formula	space group	functional	remark	result	measured
Au3Cd	Pm-3m, no. 221	r2SCAN	not checked against measurements	electron-phonon coupling strength λ 0.370; transport e-ph coupling strength λ_tr 0.408; Allen-Dynes logarithmic average phonon frequency 7.12 meV	-
ZrP	Fm-3m	r2SCAN	not checked against measurements	electron-phonon coupling strength λ 0.782; transport e-ph coupling strength λ_tr 1.17; Allen-Dynes logarithmic average phonon frequency 16.1 meV	-
Pd2Be	I4/mmm, no. 139	r2SCAN	not checked against measurements	electron-phonon coupling strength λ 0.167; transport electron-phonon coupling constant λ_tr along a 0.149; c-axis transport electron–phonon coupling constant 0.185; Allen-Dynes logarithmic average phonon frequency 20.1 meV	-
hcp Ti	-	RPBE	not checked against measurements; the lattice has imaginary phonons at 295 K in one or more functionals	electron-phonon coupling strength λ 0.501; transport electron-phonon coupling constant λ_tr along a 0.543; c-axis transport electron–phonon coupling constant 0.590; Allen-Dynes logarithmic average phonon frequency 17.0 meV	electron–phonon coupling constant 0.38 (by McMillan's formula, from Tc and Debye temperature, mu* = 0.13)
fcc Ca	Fm-3m, no. 225	RPBE	not checked against measurements	electron-phonon coupling strength λ 0.129; transport e-ph coupling strength λ_tr 0.116; Allen-Dynes logarithmic average phonon frequency 12.3 meV	-
LuPd2Si2	I4/mmm, no. 139	r2SCAN + SOC	not checked against measurements	electron-phonon coupling strength λ 0.422; transport electron-phonon coupling constant λ_tr along a 0.474; c-axis transport electron–phonon coupling constant 0.423; Allen-Dynes logarithmic average phonon frequency 14.9 meV	-
Heusler Au2ScAl	-	PBEsol	not checked against measurements; the phonons aren't converged; the lattice has imaginary phonons at 295 K in one or more functionals	electron-phonon coupling strength λ 1.34; transport e-ph coupling strength λ_tr 1.40; Allen-Dynes logarithmic average phonon frequency 4.44 meV	electron–phonon coupling constant 0.77 (by McMillan's formula, inverted McMillan formula from Tc and the Debye temperature)
Heusler LiAg2In	Fm-3m, no. 225	r2SCAN	not checked against measurements	electron-phonon coupling strength λ 0.442; transport e-ph coupling strength λ_tr 0.443; Allen-Dynes logarithmic average phonon frequency 7.34 meV	-